{"compound": "LiPb6Y2", "space_group": "#225", "method": "r2SCAN meta-GGA", "highest zone-centre vibrational wavenumber excluding the longitudinal-optical (LO) shift [cm⁻¹]": 352, "wavenumber of the softest optical phonon [cm⁻¹]": 32, "ν(Y) for oscillation in unison with its own images [cm⁻¹]": 75}
{"compound": "As2Cu2LiY", "space_group": "#164", "method": "r2SCAN meta-GGA", "highest zone-centre vibrational wavenumber excluding the longitudinal-optical (LO) shift [cm⁻¹]": 344, "wavenumber of the softest optical phonon [cm⁻¹]": 70, "ν(Y) for oscillation in unison with its own images [cm⁻¹]": 135}
{"compound": "LiBaAlF6", "space_group": "F-43m", "method": "r2SCAN meta-GGA", "highest zone-centre vibrational wavenumber excluding the longitudinal-optical (LO) shift [cm⁻¹]": 573, "wavenumber of the most intense infrared absorption band [cm⁻¹]": 278, "strongest IR peak intensity normalized to the sum of all IR intensities [%]": 37, "volume-normalized sum of all IR mode intensities [km/mol per Å³]": 22.84}
{"compound": "post-aragonite barium carbonate", "method": "r2SCAN meta-GGA", "highest zone-centre vibrational wavenumber excluding the longitudinal-optical (LO) shift [cm⁻¹]": 1450, "position of the strongest Raman peak between 120 and 400 cm⁻¹ [cm⁻¹]": 152, "absolute Raman efficiency of the dominant line in the 120–400 cm⁻¹ window [10⁻⁹ per cm and steradian]": 111.1, "total Raman scattering efficiency in the 120–400 cm⁻¹ range (excluding LO modes) [10⁻⁹ per cm and steradian]": 133.0, "integrated intensity of the strongest Raman peak between 120 and 400 cm⁻¹ relative to the whole spectrum [%]": 53, "experiment": "BaCO3 (Pnma): highest zone-centre phonon 1520 cm⁻¹ (unpolarised Raman)"}
{"compound": "Br5CaClGa2", "space_group": "#1", "method": "r²SCAN+rVV10", "highest zone-centre vibrational wavenumber excluding the longitudinal-optical (LO) shift [cm⁻¹]": 333, "position of the strongest Raman peak between 120 and 400 cm⁻¹ [cm⁻¹]": 176, "absolute Raman efficiency of the dominant line in the 120–400 cm⁻¹ window [10⁻⁹ per cm and steradian]": 226.7, "total Raman scattering efficiency in the 120–400 cm⁻¹ range (excluding LO modes) [10⁻⁹ per cm and steradian]": 550.0, "integrated intensity of the strongest Raman peak between 120 and 400 cm⁻¹ relative to the whole spectrum [%]": 23}
{"compound": "actinium(III) fluoride", "space_group": "#194", "method": "r²SCAN+rVV10", "highest zone-centre vibrational wavenumber excluding the longitudinal-optical (LO) shift [cm⁻¹]": 436, "position of the strongest Raman peak between 120 and 400 cm⁻¹ [cm⁻¹]": 362, "absolute Raman efficiency of the dominant line in the 120–400 cm⁻¹ window [10⁻⁹ per cm and steradian]": 17.7, "total Raman scattering efficiency in the 120–400 cm⁻¹ range (excluding LO modes) [10⁻⁹ per cm and steradian]": 41.4, "integrated intensity of the strongest Raman peak between 120 and 400 cm⁻¹ relative to the whole spectrum [%]": 36}
{"compound": "CdCl2-type cadmium dibromide", "space_group": "#166", "method": "r²SCAN+D4", "highest zone-centre vibrational wavenumber excluding the longitudinal-optical (LO) shift [cm⁻¹]": 163, "strongest Raman mode frequency [cm⁻¹]": 147, "differential Raman cross-section per unit volume of the most intense peak above 50 cm⁻¹ [10⁻⁹ per cm and steradian]": 505.1, "total Raman dS/dΩ (non-LO modes with ω > 50 cm⁻¹) [10⁻⁹ per cm and steradian]": 744.6, "Raman peak area ratio A_strongest/A_total for non-LO modes above 50 cm⁻¹ [%]": 68}
{"compound": "cubic perovskite CoH3Mg", "method": "r2SCAN meta-GGA", "highest zone-centre vibrational wavenumber excluding the longitudinal-optical (LO) shift [cm⁻¹]": 1709, "wavenumber of the softest optical phonon [cm⁻¹]": 171, "ν(H) for oscillation in unison with its own images [cm⁻¹]": 1113}